Computed values

Bi1 Sb1 Se1 Te2, neutral Sb monovacancy (next to 2 Se and 4 Te) in a sheet, 20-atom host supercell, chemical potentials taken from the elemental phases by DFT (PBE) (remark: doubtful) -> formation energy 1.6 eV
GeTi2VO8 (Cmm2) by HSE03 -> calculated gap between filled and empty levels 2.340 eV, largest spin moment on one atom 0.970 μB
Nb1 O5 Ta1 (Pmc21), neutral Ta monovacancy, 28-atom supercell by PW91 -> net spin moment of the cell 5 μB, largest spin moment on one atom 1.391 μB
Hf5N5O2 (C2/m), neutral N vacancy (site 2 of 3), 36-atom cell, from the pure elements by DFT (r2SCAN) (remark: doubtful: it includes the strain energy of another functional's geometry) -> formation energy 3.9 eV
C1 Ge1 Si2 (P63mc) by PBE+D3 -> density of states within about 0.4 eV of the Fermi level 0.183 states/eV per atom
Si2N2O (Cmc21), (110) surface, 18.9 Å film by DFT (r2SCAN) -> surface energy 2.1 J/m2
SnBi2Se2Te2 (R3m), sheet, 2 layers by rev-vdW-DF2 (remark: doubtful) -> work function 4.3 eV
GeSb2Se2Te2 (R3m), sheet, 2 layers by r2SCANh (remark: doubtful: the step to a band edge, which was taken from another method's bands, may not hold here) -> calculated band gap 0.0 eV
Ge1 N4 Si2 (Imma), neutral Si-on-Ge antisite, 28-atom host supercell, chemical potentials taken from the elemental phases by DFT (PBEsol) -> formation energy -2.7 eV
Al1 Cu2 Ga1 O4 (P-3m1) by r2SCAN+D3(BJ)-ATM -> volume 10 Å³/atom
TiSi (Cmmm), (010) surface, 8.2 Å film by PET-OMat-S (machine-learned potential) -> surface energy 1.0 J/m2
Ag1 Ge1 Ti1, (10-10)-oriented film, ~12 Å thick, indexed on the ordered crystal's axes, outermost Ag replaced by Zn by DFT (PBE) -> magnetic moment 0.1 μB/atom
Nb1 Te4 W1 (P-6m2), neutral W-on-Nb antisite, 24-atom host supercell, chemical potentials taken from the elemental phases by MACE-MPA-0 (machine-learned potential) (remark: doubtful: it includes the strain energy of another functional's geometry) -> formation energy 1.4 eV
Nb2 O5 (Pmmn) by HSE06@PBE -> calculated band gap 4.1 eV [lab value: Nb2 O5 (orthorhombic, Pbam): band gap = 3.5 eV]
Si-I(111) surface, H-passivated thin film, t = 12.6 Å by SCAN -> electron affinity 3.7 eV
Al4 P3 Sb1 (Amm2), neutral P monovacancy (site 1 of 2), 32-atom host supercell, chemical potentials taken from the elemental phases by DFT (PBE) (remark: doubtful) -> formation energy 3.2 eV
Ag1 Li1 O6 Ta2 (R32) by DFT (PBEsol) -> bulk modulus 165 GPa
alpha-quartz GeO2 (P3121) by DFT (PBE) -> volume 14 Å³/atom [lab value: volume = 13.54 Å³/atom (298 K, diffraction)]
Mo1 Ta2 W2 (I4mm) by DFT (PBE) -> lowest optical phonon at the zone centre (negative if imaginary) 94.13 cm⁻¹
rhombohedral CrCl3, Mn on the Cr site, 1-in-8 replacement by rVV10 -> lattice constant a 5.975 Å, lattice constant c 17.14 Å, mean distance from the doped site to its 6 nearest neighbours 2.328 Å, change in volume per atom -0.505 %
ilmenite-type NaNbO3 (R-3) by DFT (PBE) -> bulk modulus 77 GPa [lab value: NaNbO3 (Pbcm): bulk modulus = 157.5 GPa (298 K)]
Ag2 Ge1 Si1 Ti2 (Pmn21), neutral Ti-on-Ag antisite (next to 2 Ag, 3 Ge, 1 Si and 6 Ti), 24-atom supercell by DFT (r2SCAN) -> density of states within about 0.4 eV of the Fermi level 0.666 states/eV per atom
Cu1 O2 Sn1 (P4mm), isolated sheet, 3-layer by PBE+D3(BJ) -> cleavage energy 0.4 J/m2
Ni1 Pb4 Rh1 (I422) by DFT (PBE) -> density of states within about 0.4 eV of the Fermi level 0.663 states/eV per atom, shear modulus (Hill average) 27.27 GPa, Young's modulus (Hill average) 72.76 GPa, elastic constant C11 119.4 GPa, elastic constant C12 48.15 GPa, elastic constant C13 52.12 GPa